Calculated properties

formula & space group & case & theory & remark & result & measured \\
\hline
In$_{4}$Al$_{2}$P$_{3}$As$_{3}$ & P3m1, #156 & - & PET-MAD-S 1.6 (machine-learned potential) & - & average volume per atom 25.2 Å³ per atom & - \\
C15 ZrFe$_{2}$ & - & - & r2SCAN & - & average volume per atom 14.9 Å³ per atom & volume 14.83 Å³/atom (diffraction) \\
YBi & Pm$\bar{3}$m, #221 & - & rMS-RPBEl & doubtful & Fermi velocity averaged over the Fermi surface 3.592 10⁵ m/s & - \\
K$_{2}$BaPb$_{2}$Te$_{4}$ & C2/m, #12 & - & r2SCAN & doubtful: it includes the strain energy of another functional's geometry & ΔE$_{f}$ -1.06 eV per atom & - \\
RuAgCo & Pmm2, #25 & on the lattice of RuIrCo & PBEsol & - & net magnetization 0.53 Bohr magnetons per atom & - \\
MgTiPt$_{6}$ & P4/mmm, #123 & - & r2SCAN & - & ΔE$_{f}$ -0.83 eV per atom & - \\
Hf$_{2}$SiGeO$_{8}$ & I$\bar{4}$m2, #119 & - & ωB97X & - & calculated bandgap energy 12.22 eV & - \\
CBr$_{3}$F$_{3}$Ge & C2/m, #12 & - & r2SCAN+rVV10 & - & average volume per atom 23.7 Å³ per atom & - \\
CrPt$_{9}$Ag$_{2}$ & P4/mmm, #123 & - & PBEsol & - & average volume per atom 15.0 Å³ per atom & - \\
W$_{2}$MoO$_{6}$ & P$\bar{3}$1m, #162 & - & r2SCAN & - & density ρ 9.508 g cm⁻³; average nearest-neighbor distance 1.976 Å; lattice parameter a 4.814 Å; c-axis lattice parameter 4.870 Å; mean distance between the tungsten site and the 6 closest atoms 2.054 Å & - \\
MnHfF$_{6}$ & R$\bar{3}$, #148 & - & vdW-DF-cx & doubtful & electron effective mass m* 2.20 mₑ & - \\
Cu$_{2}$CdSnSTe$_{3}$ & Cm, #8 & - & PBEsol & - & average volume per atom 27.1 Å³ per atom & - \\